Simulation summary

r²SCAN run on Cu₂La (P6/mmm) (remark: not checked against measurements) finished: EPC constant λ = 0.459, transport e-ph coupling strength in the a direction, λ_tr,a = 0.447, c-axis transport electron–phonon coupling constant = 0.462, logarithmically averaged phonon energy ħω_log = 9.13 meV
r²SCAN run on Mo (molybdenum) (remark: not checked against measurements) finished: EPC constant λ = 0.419, λ_tr = 0.389, logarithmically averaged phonon energy ħω_log = 23.0 meV [observed: electron–phonon coupling constant = 0.41 (bcc, by McMillan's formula, from McMillan equation with mu* = 0.13)]
RPBE run on Al₂Ti (Cmmm), a < b setting (remark: not checked against measurements) finished: EPC constant λ = 0.196, transport e-ph coupling strength in the a direction, λ_tr,a = 0.222, transport e-ph coupling strength in the b direction, λ_tr,b = 0.214, c-axis transport electron–phonon coupling constant = 0.215, logarithmically averaged phonon energy ħω_log = 26.4 meV
GGA-PBEsol run on L12 scandium trialuminide (remark: not checked against measurements) finished: EPC constant λ = 0.193, λ_tr = 0.199, logarithmically averaged phonon energy ħω_log = 29.2 meV
r2SCAN with spin–orbit coupling run on LiRhGa2 (Fm-3m) (remark: not checked against measurements) finished: EPC constant λ = 0.787, λ_tr = 0.832, logarithmically averaged phonon energy ħω_log = 10.1 meV [observed: electron–phonon coupling constant = 0.52 (polycrystal, by McMillan's formula, inverted McMillan formula from Tc and the Debye temperature)]
RPBE run on Ni₂ScSi₂ (I4/mmm) (remark: not checked against measurements) finished: EPC constant λ = 0.333, transport e-ph coupling strength in the a direction, λ_tr,a = 0.361, c-axis transport electron–phonon coupling constant = 0.382, logarithmically averaged phonon energy ħω_log = 20.7 meV
r2SCAN with spin–orbit coupling run on half-Heusler NiSbZn (remark: not checked against measurements) finished: EPC constant λ = 0.323, λ_tr = 0.316, logarithmically averaged phonon energy ħω_log = 14.3 meV
r2SCAN with spin–orbit coupling run on antifluorite diiridium phosphide (remark: not checked against measurements; the lattice has imaginary phonons at 295 K in one or more functionals) finished: EPC constant λ = 0.264, λ_tr = 0.241, logarithmically averaged phonon energy ħω_log = 15.9 meV
GGA-PBEsol run on Au₃Cd (Pm3̄m) (remark: not checked against measurements) finished: EPC constant λ = 0.302, λ_tr = 0.336, logarithmically averaged phonon energy ħω_log = 7.68 meV
GGA-PBEsol run on LiIrGa2 (Fm-3m) (remark: not checked against measurements) finished: EPC constant λ = 0.804, λ_tr = 0.800, logarithmically averaged phonon energy ħω_log = 9.12 meV [observed: electron–phonon coupling constant = 0.57 (polycrystal, by McMillan's formula, inverted McMillan formula from Tc and the Debye temperature)]
r2SCAN with spin–orbit coupling run on Ga₂LiRu (Fm3̄m) (remark: not checked against measurements) finished: EPC constant λ = 0.845, λ_tr = 0.912, logarithmically averaged phonon energy ħω_log = 9.40 meV
r2SCAN with spin–orbit coupling run on AlZr₂ (I4/mcm) (remark: not checked against measurements) finished: EPC constant λ = 0.547, transport e-ph coupling strength in the a direction, λ_tr,a = 0.553, c-axis transport electron–phonon coupling constant = 0.592, logarithmically averaged phonon energy ħω_log = 15.3 meV